At the DFT-r2SCAN level, Li₂BaGeSe₄ (space group I-42m, No. 121) shows an E_form of -1.34 eV/atom. According to DFT-r2SCAN, Dy3Pt4Ga4 (space group Immm) has an E_form of -1.06 eV/atom. At the DFT-r2SCAN level, Ni₂FeGe (space group P4/mmm, No. 123) shows an E_form of -0.14 eV/atom. Measurements on Ni2FeGe (alloy, Pm-3m) find a formation enthalpy of -103.2 kJ/mol (high-temperature direct reaction calorimetry). According to r2SCAN+rVV10, BiBrF2 (space group P21/m) has an E_form of -2.02 eV/atom. According to HSE06+D3, LiOH (anhydrous lithium hydroxide) (space group P4/nmm, No. 129) has an E_form of -1.66 eV/atom. In the lab, LiOH (P4/nmm) shows a formation enthalpy of -487.5 kJ/mol (298 K, reaction-solution calorimetry). At the r2SCAN+rVV10 level, Ag₂GaS₂Cl (space group Cmc2₁, No. 36) shows an E_form of -0.62 eV/atom. At the DFT-PBEsol level, LiPdH (space group P4/mmm, No. 123) shows an E_form of -0.45 eV/atom. According to r2SCAN+rVV10, AsF3 (space group P212121) has an E_form of -2.29 eV/atom. According to r2SCAN+D4, Ac₂GeI₂ (space group R-3m, No. 166) has an E_form of -1.44 eV/atom. At the r2SCAN+rVV10 level, Ti₂O₃ (dititanium trioxide) (space group Immm, No. 71) shows an E_form of -3.22 eV/atom. Experimentally, Ti2O3 (R-3c) has a formation enthalpy of -3.25 eV/atom (298 K). According to DFT-r2SCAN, AuScS₂ (space group R-3m, No. 166) has an E_form of -1.39 eV/atom. At the DFT-r2SCAN level, Pb₂ZnF₆ (space group I4/mmm, No. 139) shows an E_form of -2.56 eV/atom.